Calculated properties

compound; space group; theory; result; measured
Fe-Pd compound FePd5; Cmmm, orthorhombic; DFT (PBEsol); "minority-spin electron-phonon coupling constant λ 0.37; transport e-ph coupling strength of minority-spin electrons 0.39"; -
SrCaGa2Si2 (strontium calcium gallium silicide); P63/mmc, hexagonal; DFT (r2SCAN); "electron–phonon coupling constant λ 1.08; proportion of the total e-ph coupling strength λ carried by the three lowest-lying branches 49 %; T_c 7.9 K; superconducting critical temperature T_c (anisotropic calculation) 8.9 K; McMillan T_c 8.1 K; superconducting transition temperature from the Allen–Dynes formula 8.7 K"; -
Gd-Al compound GdAl; Pbcm, orthorhombic; DFT (PBEsol); "minority-spin electron-phonon coupling constant λ 0.52; transport e-ph coupling strength of minority-spin electrons 0.51"; -
Hf5ZnSb3 (hafnium zinc antimonide); P63/mcm, hexagonal; PBEsol+SOC; "electron–phonon coupling constant λ 0.26; proportion of the total e-ph coupling strength λ carried by the three lowest-lying branches 10 %; T_c 0.00 K; superconducting critical temperature T_c (anisotropic calculation) 0.00 K; renormalized Sommerfeld coefficient γ_0(1 + λ_ep) 11 mJ/(K² mol of formula units); N(E_F) for both spins 0.42 per eV per atom"; -
La-Ru compound La5Ru2; C2/c, monoclinic; DFT (r2SCAN); "electron–phonon coupling constant λ 0.87; proportion of the total e-ph coupling strength λ carried by the three lowest-lying branches 14 %; T_c 3.8 K; superconducting critical temperature T_c (anisotropic calculation) 3.7 K; McMillan T_c 3.9 K; superconducting transition temperature from the Allen–Dynes formula 4.1 K"; -
HfRuIrIn; F-43m; PBEsol+SOC; "electron–phonon coupling constant λ 0.04; proportion of the total e-ph coupling strength λ carried by the three lowest-lying branches 38 %; T_c 0.00 K; superconducting critical temperature T_c (anisotropic calculation) 0.00 K; renormalized Sommerfeld coefficient γ_0(1 + λ_ep) 1.1 mJ/(K² mol of formula units); N(E_F) for both spins 0.11 per eV per atom"; -
K-Au compound KAu5; P6/mmm, hexagonal; DFT (r2SCAN); "electron–phonon coupling constant λ 0.31; proportion of the total e-ph coupling strength λ carried by the three lowest-lying branches 33 %; T_c 0.00 K; superconducting critical temperature T_c (anisotropic calculation) 0.00 K; renormalized Sommerfeld coefficient γ_0(1 + λ_ep) 4.2 mJ/(K² mol of formula units); N(E_F) for both spins 0.22 per eV per atom"; -
rock-salt SnAs; Fm-3m; PBEsol+SOC; "electron–phonon coupling constant λ 0.47; proportion of the total e-ph coupling strength λ carried by the three lowest-lying branches 32 %; T_c 0.79 K; superconducting critical temperature T_c (anisotropic calculation) 0.79 K; McMillan T_c 0.88 K; superconducting transition temperature from the Allen–Dynes formula 0.89 K"; electron–phonon coupling constant 0.62 (by McMillan's formula, from transport and heat capacity measurements), superconducting temperature 3.5 K (NaCl structure)
Ta-Rh compound Ta8Rh; I4/mmm, tetragonal; PBEsol+SOC; "electron–phonon coupling constant λ 0.46; proportion of the total e-ph coupling strength λ carried by the three lowest-lying branches 20 %; T_c 0.71 K; superconducting critical temperature T_c (anisotropic calculation) 0.75 K; McMillan T_c 0.81 K; superconducting transition temperature from the Allen–Dynes formula 0.83 K"; -
Nd-Co-Al compound NdCoAl4; Pmma, orthorhombic; DFT (r2SCAN); "electron–phonon coupling constant λ 0.26; proportion of the total e-ph coupling strength λ carried by the three lowest-lying branches 23 %; critical temperature for superconductivity with the 4f electrons treated as nonmagnetic 0.00 K; superconducting transition temperature from an anisotropic calculation without 4f moments 0.00 K; renormalized Sommerfeld coefficient γ_0(1 + λ_ep) 4.2 mJ/(K² mol of formula units); N(E_F) for both spins 0.24 per eV per atom"; -
Ta4NiP (tantalum nickel phosphide); P4/mcc, tetragonal; PBEsol+SOC; "electron–phonon coupling constant λ 0.55; proportion of the total e-ph coupling strength λ carried by the three lowest-lying branches 14 %; T_c 1.9 K; superconducting critical temperature T_c (anisotropic calculation) 2.1 K; McMillan T_c 2.1 K; superconducting transition temperature from the Allen–Dynes formula 2.2 K"; -
La-Pd-Hg compound LaPdHg; P-62m, hexagonal; PBEsol+SOC; "electron–phonon coupling constant λ 0.46; proportion of the total e-ph coupling strength λ carried by the three lowest-lying branches 19 %; T_c 0.43 K; superconducting critical temperature T_c (anisotropic calculation) 0.45 K; McMillan T_c 0.49 K; superconducting transition temperature from the Allen–Dynes formula 0.50 K"; -
Ti2Ge (titanium germanide); P-62m, hexagonal; DFT (r2SCAN); "electron–phonon coupling constant λ 0.23; proportion of the total e-ph coupling strength λ carried by the three lowest-lying branches 16 %; T_c 0.00 K; superconducting critical temperature T_c (anisotropic calculation) 0.00 K; renormalized Sommerfeld coefficient γ_0(1 + λ_ep) 4.5 mJ/(K² mol of formula units); N(E_F) for both spins 0.52 per eV per atom"; -
V6C5 (vanadium carbide); P3112, trigonal; DFT (PBEsol); "electron–phonon coupling constant λ 0.34; proportion of the total e-ph coupling strength λ carried by the three lowest-lying branches 4 %; T_c 0.16 K; superconducting critical temperature T_c (anisotropic calculation) 0.19 K; McMillan T_c 0.18 K; superconducting transition temperature from the Allen–Dynes formula 0.18 K"; -
La2Pd2In; P4/mbm; DFT (r2SCAN); "electron–phonon coupling constant λ 0.59; proportion of the total e-ph coupling strength λ carried by the three lowest-lying branches 19 %; T_c 1.4 K; superconducting critical temperature T_c (anisotropic calculation) 1.5 K; McMillan T_c 1.6 K; superconducting transition temperature from the Allen–Dynes formula 1.6 K"; -
LaRu2As2; I4/mmm; DFT (r2SCAN); "electron–phonon coupling constant λ 1.43; proportion of the total e-ph coupling strength λ carried by the three lowest-lying branches 81 %; T_c 6.2 K; superconducting critical temperature T_c (anisotropic calculation) 6.8 K; McMillan T_c 6.1 K; superconducting transition temperature from the Allen–Dynes formula 6.8 K"; superconducting temperature 7 K (the onset of the transition, by magnetic susceptibility, on a polycrystal)
half-Heusler MgCuSb; -; PBEsol+SOC; "electron–phonon coupling constant λ 0.13; proportion of the total e-ph coupling strength λ carried by the three lowest-lying branches 60 %; T_c 0.00 K; superconducting critical temperature T_c (anisotropic calculation) 0.00 K; renormalized Sommerfeld coefficient γ_0(1 + λ_ep) 1.1 mJ/(K² mol of formula units); N(E_F) for both spins 0.14 per eV per atom"; -
TaO (tantalum oxide); Pm-3m, cubic; DFT (r2SCAN); "electron–phonon coupling constant λ 0.50; proportion of the total e-ph coupling strength λ carried by the three lowest-lying branches 27 %; T_c 1.5 K; superconducting critical temperature T_c (anisotropic calculation) 1.7 K; McMillan T_c 1.7 K; superconducting transition temperature from the Allen–Dynes formula 1.7 K"; -
hexagonal MnPtGa; P63/mmc, hexagonal; DFT (PBEsol); "minority-spin electron-phonon coupling constant λ 0.62; transport e-ph coupling strength of minority-spin electrons 0.67"; -
CaCu2Si2 (calcium copper silicide); I4/mmm, tetragonal; DFT (r2SCAN); "electron–phonon coupling constant λ 0.27; proportion of the total e-ph coupling strength λ carried by the three lowest-lying branches 31 %; T_c 0.00 K; superconducting critical temperature T_c (anisotropic calculation) 0.00 K; renormalized Sommerfeld coefficient γ_0(1 + λ_ep) 4.3 mJ/(K² mol of formula units); N(E_F) for both spins 0.29 per eV per atom"; -
MoSi2-type Zr2Cu; -; DFT (r2SCAN); "electron–phonon coupling constant λ 0.49; proportion of the total e-ph coupling strength λ carried by the three lowest-lying branches 65 %; T_c 0.59 K; superconducting critical temperature T_c (anisotropic calculation) 0.93 K; McMillan T_c 0.72 K; superconducting transition temperature from the Allen–Dynes formula 0.74 K"; superconducting temperature 1 K
Y-Pd-Sn compound YPdSn; P-62m, hexagonal; DFT (r2SCAN); "electron–phonon coupling constant λ 0.21; proportion of the total e-ph coupling strength λ carried by the three lowest-lying branches 30 %; T_c 0.00 K; superconducting critical temperature T_c (anisotropic calculation) 0.00 K; renormalized Sommerfeld coefficient γ_0(1 + λ_ep) 2.9 mJ/(K² mol of formula units); N(E_F) for both spins 0.34 per eV per atom"; -
Ni3Ga7; Im-3m; DFT (r2SCAN); "electron–phonon coupling constant λ 0.31; proportion of the total e-ph coupling strength λ carried by the three lowest-lying branches 15 %; T_c 0.00 K; superconducting critical temperature T_c (anisotropic calculation) 0.00 K; renormalized Sommerfeld coefficient γ_0(1 + λ_ep) 6.2 mJ/(K² mol of formula units); N(E_F) for both spins 0.20 per eV per atom"; -
Mg-Ni-Ga compound Mg3Ni2Ga; Fd-3m, cubic; DFT (r2SCAN); "electron–phonon coupling constant λ 0.19; proportion of the total e-ph coupling strength λ carried by the three lowest-lying branches 7 %; T_c 0.00 K; superconducting critical temperature T_c (anisotropic calculation) 0.00 K; renormalized Sommerfeld coefficient γ_0(1 + λ_ep) 6.5 mJ/(K² mol of formula units); N(E_F) for both spins 0.39 per eV per atom"; -
LaCuGa3; I4mm; DFT (r2SCAN); "electron–phonon coupling constant λ 0.40; proportion of the total e-ph coupling strength λ carried by the three lowest-lying branches 34 %; T_c 0.26 K; superconducting critical temperature T_c (anisotropic calculation) 0.28 K; McMillan T_c 0.30 K; superconducting transition temperature from the Allen–Dynes formula 0.30 K"; -
D022 HfAl3; -; DFT (r2SCAN); "electron–phonon coupling constant λ 0.21; proportion of the total e-ph coupling strength λ carried by the three lowest-lying branches 33 %; T_c 0.00 K; superconducting critical temperature T_c (anisotropic calculation) 0.00 K; renormalized Sommerfeld coefficient γ_0(1 + λ_ep) 3.3 mJ/(K² mol of formula units); N(E_F) for both spins 0.29 per eV per atom"; -
Ba-Pt-Sn compound BaPtSn; P213, cubic; DFT (r2SCAN); "electron–phonon coupling constant λ 0.18; proportion of the total e-ph coupling strength λ carried by the three lowest-lying branches 16 %; T_c 0.00 K; superconducting critical temperature T_c (anisotropic calculation) 0.00 K; renormalized Sommerfeld coefficient γ_0(1 + λ_ep) 1.7 mJ/(K² mol of formula units); N(E_F) for both spins 0.20 per eV per atom"; -
TiP; P63/mmc; DFT (r2SCAN); "electron–phonon coupling constant λ 0.18; proportion of the total e-ph coupling strength λ carried by the three lowest-lying branches 15 %; T_c 0.00 K; superconducting critical temperature T_c (anisotropic calculation) 0.00 K; renormalized Sommerfeld coefficient γ_0(1 + λ_ep) 2.2 mJ/(K² mol of formula units); N(E_F) for both spins 0.39 per eV per atom"; -
tetrataenite (FeNi); -; DFT (PBEsol); "minority-spin electron-phonon coupling constant λ 0.31; transport e-ph coupling strength of minority-spin electrons 0.34"; -
Pt3Si (platinum silicide); C2/m, monoclinic; PBEsol+SOC; "electron–phonon coupling constant λ 0.09; proportion of the total e-ph coupling strength λ carried by the three lowest-lying branches 21 %; T_c 0.00 K; superconducting critical temperature T_c (anisotropic calculation) 0.00 K; renormalized Sommerfeld coefficient γ_0(1 + λ_ep) 1.2 mJ/(K² mol of formula units); N(E_F) for both spins 0.12 per eV per atom"; -
Ca2Rh5B4 (calcium rhodium boride); Fmmm, orthorhombic; DFT (r2SCAN); "electron–phonon coupling constant λ 0.70; proportion of the total e-ph coupling strength λ carried by the three lowest-lying branches 13 %; T_c 7.5 K; superconducting critical temperature T_c (anisotropic calculation) 10 K; McMillan T_c 8.5 K; superconducting transition temperature from the Allen–Dynes formula 8.8 K"; -
Ir-Hf-Al compound Ir2HfAl; I4/mmm, tetragonal; DFT (r2SCAN); "electron–phonon coupling constant λ 0.24; proportion of the total e-ph coupling strength λ carried by the three lowest-lying branches 69 %; T_c 0.00 K; superconducting critical temperature T_c (anisotropic calculation) 0.00 K; renormalized Sommerfeld coefficient γ_0(1 + λ_ep) 2.1 mJ/(K² mol of formula units); N(E_F) for both spins 0.18 per eV per atom"; -